First-principles data

formula, space group, case, method, remark, result, measured
AlCoMn2, #99, -, PBEsol+SOC, -, density of states within about 0.2 eV of the Fermi energy 0.918 states/eV per atom; largest single-site spin moment (m_max) 2.844 μ_B; maximum absolute local orbital moment 0.042 μ_B, -
CuNi4Hf, #216, -, PBEsol, -, compression modulus 206 GPa, -
Zn2Ba3, #164, -, PET-OMAD-S (machine-learned potential), -, minimum optical phonon frequency ω_min at the Γ point (imaginary modes negative) 51.42 1/cm, -
VTlCs2Se4, #121, -2.25% axial strain in the [110] direction, HSE06, -, unit-cell edge length a 8.659 angstrom; cell parameter along the c axis 7.832 angstrom; ρ_calc 4.738 g/cm³; mean distance to the closest neighbouring atom 2.704 angstrom; smallest first-neighbour distance of selenium 2.268 angstrom; distance from Se to its farthest first-shell neighbor 2.277 angstrom, -
VO2(R), -, -, SOGGA, -, density of states within about 0.2 eV of the Fermi energy 0.503 states/eV per atom; spin polarization near the Fermi level 80.74 %; largest single-site spin moment (m_max) 1.011 μ_B, -
Ca3Mn2O5, Immm, -, r2SCAN+rVV10, -, theoretical VBM–CBM gap 0.00 eV, -
BeCdSn2SbAs3, Cm, -1.2% biaxial strain in the (001) plane, SevenNet-0 (machine-learned potential), -, volume per atom 27.2 Å³ per atom, -
AgAuMgLa, #160, -, HSE06, -, volume per atom 23.9 Å³ per atom, -
CsTlAg2Br3Cl, P1, -, r²SCAN, -, E_form -1.07 eV per atom, -
Al7CuCa2, #99, -, HSE06, -, volume per atom 20.0 Å³ per atom, -
Pt5W, #189, under an applied pressure of 1.5 GPa, HSE12s, -, density of states within about 0.2 eV of the Fermi energy 0.812 states/eV per atom, -
AlZnAu2Li, #156, cell parameters taken from MgAu2ZnAl, LAK, -, density of states within about 0.2 eV of the Fermi energy 0.341 states/eV per atom, -
BaSrCdF6, Imm2, -, r²SCAN, doubtful, reciprocal of the direction-averaged inverse hole effective mass 4.487 m_0, -
AlCs2Cl5, #107, -, r2SCAN+D4, without LO-TO splitting, highest optical phonon frequency at Γ 447 1/cm, -
ZrPt2S2Te4, P3m1, +2.25% biaxial strain in the (0001) plane, rVV10, -, density of states within about 0.2 eV of the Fermi energy 0.502 states/eV per atom; total energy per atom referenced to zero strain 8.985 meV per atom; half-trace of the in-plane stress tensor (compression negative) 2.519 GPa, -
AlLiC2O6, #148, -, PBEsol, doubtful, reciprocal of the direction-averaged inverse hole effective mass 3.348 m_0, -
Ta2O5, #59, "biaxial ε∥ = -2%, (001) plane", HSE03, -, theoretical VBM–CBM gap 3.96 eV, unstrained Ta2O5 (phase not stated): band gap = 4.0 eV
MgCdSe2, Pmc21, -, PBEsol, -, relative energy vs. the P-4m2 polymorph -1.58 meV per atom, -
ZnGePAs, I212121, -, r2SCAN+SOC, doubtful: it includes the strain energy of another functional's geometry, E_form -0.25 eV per atom, -
NiCrLa2O6, #148, -, PET-OMat-S (machine-learned potential), without LO-TO splitting, highest optical phonon frequency at Γ 674 1/cm, -
HfZrS3Te, P3m1, -, OFR2, -, density of states within about 0.2 eV of the Fermi energy 0.210 states/eV per atom, -
Cd2Mg2S3Te, #65, -, r²SCAN, -, E_form -0.99 eV per atom, -
Y2SiSe, #166, cell parameters taken from Sc2SiSe, HSE06, -, theoretical VBM–CBM gap 0.00 eV, -
ZnAlRu3Ta, #139, -, HSE06, -, density of states within about 0.4 eV of the Fermi energy 0.453 states/eV per atom; G_Hill 116.8 GPa; Young's modulus E in the Hill approximation 299.6 GPa; ω_max(Γ) of the simulation cell 322.5 1/cm; polycrystalline Poisson's ratio ν (Hill average) 0.282; aggregate compressional wave velocity VP 5.841 km/s, -
Ti5WC6, #187, -, PBEsol, -, volume per atom 10.4 Å³ per atom, -
NaAlPH, P63mc, -, HSE06, -, volume per atom 17.4 Å³ per atom, -
CuK4RbSb2, #166, -, PBEsol+D3, -, volume per atom 34.5 Å³ per atom, -
TiCr2, Fd-3m, -, TM, -, volume per atom 13.1 Å³ per atom, TiCr2 (P63/mmc): volume = 14.05 Å³/atom (diffraction)
Ni3Ti5, #123, -, HSE06, -, minimum optical phonon frequency ω_min at the Γ point (imaginary modes negative) 67.32 1/cm, -
AlYBa2O5, #74, cell parameters taken from Ba2InAlO5, PBEsol, -, minimum optical phonon frequency ω_min at the Γ point (imaginary modes negative) -65.79 1/cm, -
Zn2Al2Ba, #139, -, PBEsol, -, second-order elastic constant C33 85.91 GPa; second-order elastic constant C44 50.84 GPa; Drude plasma energy ħω_p averaged over directions 5.330 eV; in-plane Drude plasma frequency 5.668 eV; Drude plasma energy ħω_p along the c axis 4.581 eV; ⟨ρλ⟩ (orientational average) 13.25 10⁻¹⁶ Ω m², -
Mg2SeTe, P3m1, -, r²SCAN, -, minimum optical phonon frequency ω_min at the Γ point (imaginary modes negative) 51.09 1/cm; orientation-averaged phonon thermal conductivity at room temperature 12.65 W m⁻¹ K⁻¹; in-plane (⊥ c) lattice thermal conductivity at room temperature 13.43 W m⁻¹ K⁻¹; c-axis component of the lattice thermal conductivity tensor at room temperature 11.08 W m⁻¹ K⁻¹; mean κ_lat of the monoisotopic crystal at room temperature 13.40 W m⁻¹ K⁻¹, -